| compound | space group | case | functional | remark | result | measured |
|---|---|---|---|---|---|---|
| ZnTe | P6₄22, #181 | +0.75% uniaxial strain along [0001] | HSE06 | - | volume 26 Å³ per atom | unstrained ZnTe (F-43m): volume = 28.08 Å³/atom (diffraction) |
| Zn₂MgSe₃ | P4̄m2, #115 | - | PBEsol | - | bulk modulus B 58 GPa | - |
| ZnMg₃O₄ | P6̄m2, #187 | at 1.5 GPa | TASK | - | computed band gap 4.2 eV | - |
| MgCdZnS3 | P1 | on the lattice of MgCdZnSe3 | GW (G₀W₀@PBE) | - | computed band gap 2.7 eV | - |
| BiBa₂Cs₂Sb | P4̄m2, #115 | - | LDA | doubtful | directionally averaged hole effective mass (harmonic mean) 0.804 mₑ | - |
| Fe₃VZr₂ | R3̄m, #166 | - | r2SCAN | doubtful | unit-cell edge length a 5.096 Å; c-axis lattice parameter 12.30 Å; crystallographic density Dx 7.221 g/cm³; average nearest-neighbor distance ⟨dNN⟩ 2.668 Å | - |
| Mg₂BaLi₂Ge₂ | R3̄m, #166 | - | PBEsol | doubtful | e-ph resistivity at 300 K (I ∥ ab) 70.43 uOhm cm; ρc (phonon-limited, 300 K) 74.67 uOhm cm; electron-phonon coupling parameter 0.153; mean free path of electrons at 300 K 12.09 nm | - |
| GeS2 | P42/nmc | +1.2% shear strain between [100] and [001] | rev-vdW-DF2 | - | E(ε) − E(0) 0.121 meV atom⁻¹; shearing stress 0.144 GPa | - |
| Co2NiMgN | P4/mmm | - | PET-OMat-S (machine-learned potential) | - | volume 11 Å³ per atom | - |
| ZnCu₂GeTe₂Se₂ | P1, #1 | - | vdW-DF-C09 | - | E_f -0.1 eV atom⁻¹ | - |
| Mo8Al3B | P422 | - | LAK | doubtful: it includes the strain energy of another functional's geometry | E_f 0.0 eV atom⁻¹ | - |
| InPt₂Ta₂ | I4/mmm, #139 | - | BEEF-vdW | - | volume 18 Å³ per atom | - |
| Zn₃HgSeTe₃ | R3m, #160 | at 3 GPa | r²SCANh | - | computed band gap 0.9 eV | - |
| AlZr₄N₃ | Pm3̄m, #221 | - | r2SCAN | - | E_f -1.0 eV atom⁻¹ | - |
| VAgBaNaSe₄ | I4̄, #82 | - | PBEsol | without LO-TO splitting | ω_max(Γ) 324 cm⁻¹ | - |
| ZnBaOSe | P3m1, #156 | on the lattice of BaZnOTe | PBEsol | - | lowest ω_opt(Γ) (< 0 if imaginary) 63.69 cm⁻¹ | - |
| PtAl7 | P2/m | - | HSE06 | - | N(E) within ~0.2 eV of EF 0.261 states/eV per atom | - |
| HfO2 | Pca21 | - | HSE06 | - | computed band gap 6.1 eV | HfO2 (phase not stated): band gap = 5.68 eV (approximate value) |
| RbNa₂PS₄ | I4̄2m, #121 | - | r2SCAN | - | E_f -1.1 eV atom⁻¹ | - |
| In3AlPAs3 | R3m | +3% uniaxial strain along [1-100] | HSE06 | - | computed minimum direct band gap 0.864 eV; E(ε) − E(0) 6.671 meV atom⁻¹; longitudinal stress in uniaxial tension (+) or compression (−) 2.726 GPa | - |
| ZnMg₃Hg₂S₆ | Cm, #8 | - | LDA | - | CBM effective mass 0.12 mₑ | - |
| SrAu2Zn | R-3m | - | optPBE-vdW | - | ρ × λ (directional average) 14.50 10⁻¹⁶ Ω m²; ab-plane ρ × λ 11.37 10⁻¹⁶ Ω m²; ρλ along the c-axis 32.24 10⁻¹⁶ Ω m²; Poisson's ratio (Voigt–Reuss–Hill average) 0.326; longitudinal wave speed cL in a polycrystal 2.947 km/s; polycrystalline transverse sound velocity 1.496 km/s | - |
| Cr3Si-type Nb₃Sb | - | at 4 GPa | PBEsol | - | bulk modulus B 206 GPa | - |
| PtHfSSe₃ | P3m1, #156 | - | r²SCAN+D3(BJ) | - | crystallographic density Dx 7.773 g/cm³; average nearest-neighbor distance ⟨dNN⟩ 2.545 Å; unit-cell edge length a 3.694 Å; c-axis lattice parameter 11.62 Å; ⟨d⟩ from the Hf site to its 6 NNs 2.605 Å | - |
| GaInSc₂O₆ | P3̄m1, #164 | - | LDA | doubtful: it includes the strain energy of another functional's geometry | E_f -2.8 eV atom⁻¹ | - |
| NbO-type MoN | - | - | LDA | - | volume 11 Å³ per atom | MoN (P63mc): volume = 10.01 Å³/atom (diffraction) |
| HgZn₄SeTe₄ | I4̄, #82 | - | Stillinger-Weber (force field) | - | volume 28 Å³ per atom | - |
| AlZr₂N | R3̄m, #166 | on the lattice of Zr2InN | HSE06 | - | computed band gap 0.0 eV | - |
| Mg₄GeTe₃S₂ | Cm, #8 | - | MACE-MPA-0 (machine-learned potential) | - | volume 24 Å³ per atom | - |
| Pt₂LaMgP₂ | P3̄m1, #164 | - | PET-OMat-S (machine-learned potential) | - | bulk modulus B 105 GPa | - |
| hcp Ru | - | +3% uniaxial strain along [0001] | r2SCAN | without LO-TO splitting | ω_max(Γ) 213 cm⁻¹ | - |
| RuScBa₂O₆ | Fm3̄m, #225 | - | WC | not the ground state | net magnetization 0.3 μB/atom | - |